DFT results

| Crystal | Space group | System | Theory | Remark | Result | experimental value |
|---|---|---|---|---|---|---|
| Sr5CaHfO8 | Immm | - | DFT-LDA | doubtful: it includes the strain energy of another functional's geometry | ΔEf -3.45 eV/atom | - |
| La2CuO4 | Cmce | S replacing O (S_O) (6-fold site), 1 in 16 | vdW-DF2 | doubtful: it includes the strain energy of another functional's geometry | substitution energy E_sub 3.35 eV | - |
| Mo3Si4Ge2 | C2 | - | DFT-LDA | doubtful: it includes the strain energy of another functional's geometry | mixing energy relative to MoSi2 and MoGe2 in the P6222 structure 20.93 meV atom⁻¹ | - |
| (10-10)-oriented NiAgCu4 surface | P-3m1 | 9.0 Å film | HSE | doubtful | work function φ 4.30 eV | - |
| TiCoGe2 | P4/nmm | neutral Ti vacancy (V_Ti), 32-atom cell | r²SCAN | - | average outward displacement of the defect's nearest neighbors -0.039 Å; largest displacement of a host atom 0.106 Å | - |
| SiSbSe3 | R-3 | - | PET-OMat-S+D3(BJ) (machine-learned potential) | - | Hill-averaged shear modulus GH 14.52 GPa; Hill Young's modulus EH 37.73 GPa; elastic tensor component C11 84.83 GPa; elastic tensor component C12 41.57 GPa; elastic tensor component C13 16.39 GPa; elastic tensor component C33 26.01 GPa | - |
| TiBi | P4/nmm | - | HSE06+D3(BJ) | doubtful: it includes the strain energy of another functional's geometry | ΔEf -0.20 eV/atom | - |
| Sc2Mn2Ga2C | C2/m | - | HSE | doubtful: it includes the strain energy of another functional's geometry | ΔEf 0.03 eV/atom | - |
| ordered In0.5Ga0.5Te | - | Zn replacing In (Zn_In) in a sheet, 1 in 9 | r²SCAN | doubtful: the moment doesn't fit the electron count, so bands are partly filled on this k-mesh | net μ_spin per cell 0.515 μB; highest spin magnetic moment among all atomic sites 0.050 μB | - |
| Pd3Cd | P6_3/mmc | - | r2SCAN-L | - | density of states within about 0.4 eV of the Fermi energy 0.866 states/eV per atom | - |
| Ta2Ti3C5 | R-3m | N replacing C (N_C) (next to 6 Ti), 1 in 20 | r²SCAN | - | substitution energy E_sub -1.94 eV | - |
| Mg3PdAu | Cmcm | - | GGA-PBEsol | - | bulk modulus B0 74 GPa | - |
| ordered W0.125Mo0.875 | R-3m | - | AM05 | - | density of states within about 0.4 eV of the Fermi energy 0.661 states/eV per atom | - |
| BaGe7As6P6 | P-1 | - | GGA-PBEsol | doubtful | electron effective mass 0.52 m₀ | - |
| Cs2BeO2 | C2/m | (010) surface, 5.9 Å film | r²SCAN | - | E_vac − E_CBM 0.62 eV | - |
| Ca3Bi3As2PSe2S | P1 | - | GGA-PBEsol | - | electron effective mass 0.61 m₀ | - |
| GdDyV2O8 | I-4m2 | - | SevenNet-l3i5 (machine-learned potential) | - | isotropic aggregate VS 2.801 km s⁻¹; Debye temperature from elastic wave velocities 388.8 K | - |
| (100)-oriented Cd3SnSe4 surface | I-42m | 12.5 Å film | HISS | - | E_vac − E_CBM 4.65 eV | - |
| Sc2C3N6 | C2/m | neutral Sc vacancy, 33-atom cell | r²SCAN | - | net μ_spin per cell 3 μB; highest spin magnetic moment among all atomic sites 0.214 μB | - |
| Ba3In2O5Cl2 | I4/mmm | neutral Cl vacancy (V_Cl), 24-atom cell, from the pure elements | r²SCAN | - | E_f 4.42 eV | - |
| ScHf2Ga9 | P4/mmm | neutral Sc interstitial (Sc_i), 48-atom cell | GGA-PBEsol | - | density of states within about 0.4 eV of the Fermi energy 0.361 states/eV per atom | - |
| ordered Ga0.5Al0.5As0.25Sb0.75 | C2 | neutral As vacancy (V_As), 32-atom cell | r2SCAN+D4 | - | calculated energy gap between occupied and unoccupied states 0.000 eV | - |
| anti-CdI2-type Ti2O | - | F replacing O (F_O), 1 in 9 | GGA-PBEsol | - | substitution energy E_sub 2.26 eV | - |
| Sc3Co2Si4 | C2/m | - | r²SCAN | - | minimum interatomic distance 2.223 Å | - |
| Hf2TaMoNb2 | Imma | - | GGA-PBEsol | - | density of states within about 0.4 eV of the Fermi energy 1.281 states/eV per atom; mixing energy relative to HfTaNb and HfMoNb in the P4/nmm structure 15.95 meV atom⁻¹ | - |
| Pb2SSe | I41/amd | - | HISS+SOC | - | calculated band gap 0.37 eV | PbS0.5Se0.5 (alloy, Fm-3m): band gap = 0.33 eV (300 K) |
| CdSnZn2Te4 | I-4 | Ga replacing Cd (Ga_Cd), 1 in 4 | r²SCAN | doubtful | substitution energy E_sub 1.04 eV | - |
| Zr4FeAg | - | (110) film, about 9 Å thick, with Ti for the outermost Zr | HSE | doubtful: this k-mesh is coarse for a metal | work function φ 3.24 eV | - |
| Ti5In2Sn | I4/mmm | (100) surface, 6.2 Å film | HISS | - | calculated band gap 0.00 eV | - |
| (110)-oriented Ru3Ir2NiAl2 surface | P4/mmm | 3.9 Å film | HSE | - | density of states within about 0.2 eV of the Fermi energy 1.038 states/eV per atom | - |
| Au2Cu | Pnma | - | GGA-PBEsol | - | density of states within about 0.4 eV of the Fermi energy 0.312 states/eV per atom | - |
| V2MoFe | P4/mmm | neutral C interstitial (C_i), 32-atom cell, from the pure elements | HSE | doubtful: it includes the strain energy of another functional's geometry | E_f -0.65 eV | - |